DFT results

## Heusler MnRh2Ge [Fm-3m]
PET-OMat-S (machine-learned potential) results
remark: without LO-TO splitting
ω_max(Γ): 229 cm⁻¹

## ThHg2 intermetallic [P6_3/mmc], -3.6% (10-10) biaxial strain, out-of-plane dimension fixed
PBEsol results
remark: without LO-TO splitting
ω_max(Γ): 154 cm⁻¹

## Mn2InB2 [Cmmm]
PBEsol results
remark: without LO-TO splitting
ω_max(Γ): 931 cm⁻¹

## Li3Bi intermetallic [P6_3/mmc], +2.4% uniaxial deformation along [11-20]
vdW-DF-C09 results
remark: without LO-TO splitting
ω_max(Γ): 408 cm⁻¹

## zirconium titanium tantalum silicide (Zr2TiTaSi4) [Pmm2]
PET-OMat-S (machine-learned potential) results
remark: without LO-TO splitting
ω_max(Γ): 382 cm⁻¹

## BiPSe4 [Cm]
PET-OMat-S (machine-learned potential) results
remark: without LO-TO splitting
ω_max(Γ): 373 cm⁻¹

## ordered Na0.5Li0.5AuSe [P4mm]
WC results
remark: without LO-TO splitting
ω_max(Γ): 219 cm⁻¹

## ordered ZnSe0.4Te0.6 [R3m]
PET-OMAD-S (machine-learned potential) results
remark: without LO-TO splitting
ω_max(Γ): 228 cm⁻¹

## NbMo [Pm-3m]
vdW-DF-cx results
remark: without LO-TO splitting
ω_max(Γ): 260 cm⁻¹

## cesium selenide (Cs2Se) [P6_3/mmc], pressurized to 0.5 GPa
PET-OMAD-S (machine-learned potential) results
remark: without LO-TO splitting
ω_max(Γ): 114 cm⁻¹

## ReSSe [P-6m2]
PBE+D3(BJ) results
remark: without LO-TO splitting
ω_max(Γ): 343 cm⁻¹

## copper selenide (CuSe) [P4_2/mmc]
PBE+D4 results
remark: without LO-TO splitting
ω_max(Γ): 254 cm⁻¹
experimental value: CuSe (hexagonal CuSe, P63/mmc): highest zone-centre phonon 262 cm⁻¹ (powder, micro-Raman spectroscopy)

## CaMg2Bi2 intermetallic [P-3m1]
PBEsol results
remark: without LO-TO splitting
ω_max(Γ): 234 cm⁻¹

## Fe3TeO6 [R-3]
CHGNet 0.3.0 (machine-learned potential) results
remark: not the ground state; doubtful: it relaxed to a cell whose proportions differ from the given one's by over 8%; without LO-TO splitting
ω_max(Γ): 580 cm⁻¹

## ordered Mg0.5Zn0.5O [P3m1], -1.5% uniaxial deformation along [0001]
PBEsol results
remark: without LO-TO splitting
ω_max(Γ): 539 cm⁻¹

## PtGeSi [I-4m2]
MACE-MPA-0 (machine-learned potential) results
remark: without LO-TO splitting
ω_max(Γ): 225 cm⁻¹